DFT results

DFT-PBE predicts that Mn₂OSe [P6̄m2, hexagonal] (pressure: 6 GPa) (remark: doubtful) has an average volume per atom of 16 Å^3/atom.

DFT-PBEsol gives In₂NAs [P4̄m2, tetragonal] (constrained to the In₂NP lattice) (remark: doubtful) a density of states within about 0.2 eV of the Fermi energy of 0.138 states/eV per atom.

DFT (LDA) gives cubic perovskite cadmium zirconate a calculated electronic band gap of 0.0 eV.

DFT-PBE predicts that Co [Fm-3m] (+1.5% uniaxial strain along [111]) has a density of states within about 0.2 eV of the Fermi energy of 1.195 states/eV per atom, an average v_F of 3.649 10⁵ m/s, a spin polarization around the Fermi energy of -74.90 %, a maximum local spin moment of 1.684 μB, a strain-induced change in total energy of 2.423 meV atom⁻¹ and a longitudinal stress in uniaxial tension (+) or compression (−) of 4.996 GPa. In the lab, Co (cubic close-packed (fcc), nanocrystalline, Fm-3m) shows an ordered moment of 1.8 μB (film, 21.6 nm, for Co, 300 K, SQUID magnetometry).

PET-OMAD-S (machine-learned potential) predicts that Si₃C₂Ge [I4̄m2, tetragonal] (ε_[110] = +0.8%, uniaxial) has an average volume per atom of 13 Å^3/atom.

rev-vdW-DF2 gives Ca₄P₂O [I4/mmm, tetragonal] a conduction-band effective mass of 0.27 m0.

SevenNet-0 (machine-learned potential) gives MgHgSeTe [R3m] a Voigt–Reuss–Hill shear modulus of 12.05 GPa, an E_Hill of 32.68 GPa, a C11 of 54.70 GPa, a C12 of 29.50 GPa, a C13 of 27.15 GPa and a C33 of 63.53 GPa.

PET-OMat-S (machine-learned potential) predicts that CrBN2 [P-6m2] (remark: doubtful: it includes the strain energy of another functional's geometry) has a heat of formation of 0.1 eV atom⁻¹.

PBE+D3(BJ) predicts that SnSiO₄ [P6₃, hexagonal] has a conduction-band effective mass of 0.59 m0.

HSE06@PBE predicts that calcium iodide [Pnnm, orthorhombic] (ε_[010] = +0.8%, uniaxial) has a calculated electronic band gap of 4.6 eV. Measurements on unstrained CaI2 (P-3m1) find a band gap of 6.0 eV.

RPBE predicts that Ta₃Si₃C₄Ge₂ [P3m1, trigonal] (pressure: 20 GPa) has a density of states within about 0.4 eV of the Fermi energy of 0.366 states/eV per atom.

PBEsol+D3 predicts that In₄As₃Sb [Amm2, orthorhombic] ((001)-plane biaxial strain: -4.5%) has a strain-induced change in total energy of 28.40 meV atom⁻¹ and an average in-plane stress (tensile positive) of -3.573 GPa.

vdW-DF predicts that Hf₂MoS₃Te₃ [Cm, monoclinic] has an average volume per atom of 27 Å^3/atom.

DFT-PBE gives zirconium disulfide [P6₃mc, hexagonal] a conduction-band effective mass of 0.66 m0.

SevenNet-0 (machine-learned potential) predicts that cubic Laves phase ZrZn₂ has a Voigt–Reuss–Hill shear modulus of 28.54 GPa, an E_Hill of 78.91 GPa, a C11 of 153.0 GPa, a C12 of 91.51 GPa, a C44 of 27.17 GPa and a VRH Poisson's ratio of 0.383.

PW91 gives NaMnH4 [Cmmm] (remark: doubtful: it includes the strain energy of another functional's geometry) a heat of formation of 0.0 eV atom⁻¹.

DFT-PBE gives Sc₂GaN₃ [P3̄m1, trigonal] a calculated electronic band gap of 0.4 eV.

DFT-HSE06 gives YSc4N5 [I4/m] (-1% biaxial strain in the (110) plane) a calculated electronic band gap of 0.9 eV.

HSE06@PBE predicts that a 2D sheet of lead(II) oxide has an ionization energy of 5.5 eV.

DFT-PBEsol predicts that Nb₂WVO₈ [Pmmm, orthorhombic] has a magnetic moment of 0.2 μB/atom.

PET-OMat-S (machine-learned potential) predicts that AlInB₂Sb₄ [P4̄m2, tetragonal] ((110)-plane biaxial strain: +2%) has an average volume per atom of 26 Å^3/atom.

MACE-MPA-0 (machine-learned potential) predicts that Al₂PCl [Pmn2₁, orthorhombic] has a K_0 of 21 GPa.

LDA+SOC gives LaScGe [I4/mmm, tetragonal] (remark: doubtful: it includes the strain energy of another functional's geometry) a heat of formation of -0.7 eV atom⁻¹.

PET-OMAD-S (machine-learned potential) gives Ga₂NAs [P4̄m2, tetragonal] (+3.38% shear, axes [100] and [001]) a frequency of the lowest Γ-point optical mode (negative values denote imaginary frequencies) of 110.2 1/cm.